HfGeSi2S8 (P3m1) / r2SCAN / density 1.881 g/cm³ / mean distance to the nearest neighbour 2.139 Å / lattice constant a 7.079 Å / lattice constant c 11.47 Å
TaSbO5 (Pmc21) / MACE-MPA-0+D3(BJ) (machine-learned potential) (remark: doubtful) / volume 14.1 Å³/atom
magnesium iodide (MgI2), nanosheet, -1.6% in-plane uniaxial strain perpendicular to the shortest lattice vector / HSE06@PBE / electron affinity 2.37 eV
delta1-molybdenum mononitride / PBE / volume 10.2 Å³/atom; vs lab value: MoN (P63mc): volume 10.01 Å³/atom (diffraction)
GeGa4Te7 (P-3m1) / r²SCAN+rVV10 / energy of formation -0.19 eV/atom
Sn2GeSiO8 (Pm), -1.5% biaxial strain in the (001) plane / revTPSS / hole mass (harmonic mean over directions) 1.733 m_e
Ca2GdGaAs3 (Pnma) / PBE+U / lattice constant a 12.78 Å / lattice constant b 4.195 Å / lattice constant c 13.13 Å
B3Sb2As (Imm2), (001)-plane biaxial strain: +1.5%, cell clamped out of plane / HSE06+D3(BJ) / calculated smallest direct gap 1.926 eV
LaAlO3 (Imma) / SevenNet-0 (machine-learned potential) / energy relative to the Pm-3m structure -6.50 meV/atom
MoWS2Se2 (P-6m2) / PET-OMAD-S+D3(BJ) (machine-learned potential) / lowest optical phonon at the zone centre (negative if imaginary) 33.61 cm⁻¹
hcp Co (P63/mmc), -1.5% biaxial strain in the (0001) plane / SevenNet-l3i5 (machine-learned potential) / lowest optical phonon at the zone centre (negative if imaginary) 127.8 cm⁻¹
Y3C2Br (P-3m1), +1.5% biaxial strain in the (0001) plane, other dimensions held / LDA (remark: doubtful: the gap is so narrow that the bands may be crossed or inverted) / calculated band gap 0.14 eV
high-temperature clinoenstatite (MgSiO3) (C2/c) / LAK / hole mass (harmonic mean over directions) 3.485 m_e
Al4N3P (P-6m2) / PBE+D3(BJ) / volume 17.2 Å³/atom
CoPdGeSi (Pmn21) / PET-OMat-S (machine-learned potential) / shear modulus (Hill average) 61.90 GPa / Young's modulus (Hill average) 163.8 GPa
InMn2LiTe4 (I-42m) / PBEsol+U / net moment 0.00 μB/atom
cadmium metasilicate (CdSiO3) (C2/m), (100)-plane biaxial strain: -3% / HSE06@PBE / calculated smallest direct gap 3.799 eV; vs lab value: unstrained CdSiO3 (P21/c): band gap 5.1 eV (powder, 10 K, synchrotron UV-VUV luminescence excitation edge)
Te (Pm-3m), at 2 GPa / PBEsol / volume 30.1 Å³/atom; vs lab value: Te (P3121) at ambient pressure: volume 33.99 Å³/atom (diffraction)
lithium calcium germanate (Li2CaGeO4) (I-42m) / PBEsol / lattice constant a 5.126 Å / lattice constant c 6.562 Å / density 3.671 g/cm³ / mean distance to the nearest neighbour 1.892 Å / shortest distance from O to its first shell of neighbours 1.772 Å / longest distance from O to its first shell of neighbours 1.957 Å; vs lab value: a = 5.141, c = 6.595 Å
Cu3S2Se (P-6m2) / PBEsol / volume 17.3 Å³/atom
HfZrBa2O6 (P4/mmm) / PBE / calculated smallest direct gap 3.370 eV
NiCoGeSi (Pmm2), (100)-plane biaxial strain: -3% / LAK / mean Fermi velocity 3.231 10⁵ m/s
silicon carbide (SiC) (P63/mmc) / AM05 / density of states within about 0.2 eV of the Fermi level 0.113 states/eV per atom
Cu2ZnPbS4 (Pmn21) / r2SCAN / volume 20.6 Å³/atom
AlCuMn2 (Pmmm) / PBE / net moment 1.34 μB/atom
Bi2ScFeO6 (R3), +1% biaxial strain in the (11-20) plane / PET-OMat-S (machine-learned potential) / volume 13.6 Å³/atom
CuTi (R-3m) / EAM (force field) (remark: doubtful: it relaxed to a cell whose proportions differ from the given one's by over 8%) / elastic Debye temperature 294.7 K; vs lab value: Cu0.5Ti0.5 (alloy, amorphous): Debye temperature 326 K (calorimetric, melt-spun ribbon, from low-temperature T^3 term, pulse calorimetry)
NbReSe4 (P-6m2) / PBE+D3(BJ) / volume 20.1 Å³/atom
ZrTi5 (P-6m2), +3% uniaxial strain along [11-20] / LDA / density of states within about 0.2 eV of the Fermi level 1.128 states/eV per atom
SnVS3Se (P3m1) / PBE (remark: doubtful: it includes the strain energy of another functional's geometry) / energy of formation -0.48 eV/atom
VTiO3 (R3c) / LAK / calculated smallest direct gap 0.850 eV
Ni3IrSi4 (Pm) / rSCAN / calculated band gap 0.00 eV